Simulation summary

MACE-MPA-0 (machine-learned potential) predicts that Li5SbO (F-43m) has a volume of 17.2 A^3/atom.
CHGNet 0.3.0 (machine-learned potential) predicts that AlGaB4N6 (Pm) (-2% biaxial strain in the (001) plane) has a volume of 7.3 A^3/atom.
PBE gives monoclinic Pt1 Si4 Ti1 Zr2 (Pm, monoclinic) a volume of 16.9 A^3/atom.
LDA gives monoclinic Al2 B4 N5 P1 (Cm, monoclinic) (at 0.5 GPa) a volume of 11.4 A^3/atom.
PBE predicts that TiO2 (P42/nmc) (at 4 GPa) has a volume of 9.9 A^3/atom. Measurements on TiO2 (P42/mnm) at ambient pressure find a volume of 10.40 Å³/atom (diffraction).
PET-OMat-S (machine-learned potential) gives orthorhombic Fe1 Ni1 Pd1 Pt1 (Pmmm, orthorhombic) ((010)-plane biaxial strain: +0.75%) a volume of 13.7 A^3/atom.
PET-OMat-S (machine-learned potential) gives tetragonal B2 Co1 Mn1 (I-4m2, tetragonal) a volume of 8.0 A^3/atom.
PET-OMat-S (machine-learned potential) predicts that tetragonal thallium monosulfide (I4/mcm, tetragonal) (at 4 GPa) has a volume of 24.4 A^3/atom. Experiment gives TlS (I4/mcm) at ambient pressure a volume of 25.76 Å³/atom (diffraction).
r2SCAN predicts that rhombohedral copper gallium ditelluride (R3m, rhombohedral) has a volume of 27.5 A^3/atom.
LDA predicts that cubic dimagnesium silicide has a volume of 20.8 A^3/atom. Measurements on it find a volume of 21.34 Å³/atom (diffraction).
MACE-MPA-0+D3(BJ) (machine-learned potential) gives monoclinic Cd1 Ge2 N4 Sn1 (Cm, monoclinic) a volume of 13.7 A^3/atom.
PBE+D3(BJ) gives tetragonal ordered Mg0.5Hg0.5I2 (P-4m2, tetragonal) ((001)-plane biaxial strain: +1.5%) a volume of 40.2 A^3/atom.
PBE gives orthorhombic Ca4 Mn4 P3 (Cmcm, orthorhombic) a volume of 19.1 A^3/atom.
r2SCAN predicts that Fe (Fm-3m) (remark: doubtful) has a volume of 9.9 A^3/atom. As measured, Fe (Im-3m) has a volume of 11.64 Å³/atom (10 K, diffraction).
PBEsol+U predicts that Bi2FeScO6 (P4/mmm) has a volume of 12.0 A^3/atom.
PET-OMat-S (machine-learned potential) predicts that rhombohedral Al4 C6 Cr3 (R-3m, rhombohedral) has a volume of 10.2 A^3/atom.
PBEsol gives Pa (I4/mmm) a volume of 23.4 A^3/atom. In experiments on it, the volume is 24.94 Å³/atom (diffraction).
PBEsol gives orthorhombic C1 Si3 (Cmcm, orthorhombic) a volume of 14.7 A^3/atom.
CHGNet 0.3.0 (machine-learned potential) gives half-Heusler MnPdSb a volume of 20.4 A^3/atom. As measured, it has a volume of 20.16 Å³/atom (diffraction).
GFN1-xTB (tight binding) gives SnSi5Ge6 (Pmm2) a volume of 23.8 A^3/atom.
PBE predicts that tetragonal Mg2 Pb1 S5 Sn2 (I4/mmm, tetragonal) ((001)-plane biaxial strain: +1%) has a volume of 23.4 A^3/atom.
rev-vdW-DF2 gives Ge2STe (Cm) (-1.2% uniaxial strain along [100]) a volume of 24.8 A^3/atom.
MACE-MPA-0 (machine-learned potential) gives hexagonal C1 K6 Se1 (P-6m2, hexagonal) (remark: doubtful: it relaxed to a cell whose proportions differ from the given one's by over 8%) a volume of 37.5 A^3/atom.
PET-OMAD-S (machine-learned potential) predicts that hexagonal Al1 C2 Cd1 Zr4 (P-6m2, hexagonal) ((0001)-plane biaxial strain: +1.5%) has a volume of 17.7 A^3/atom.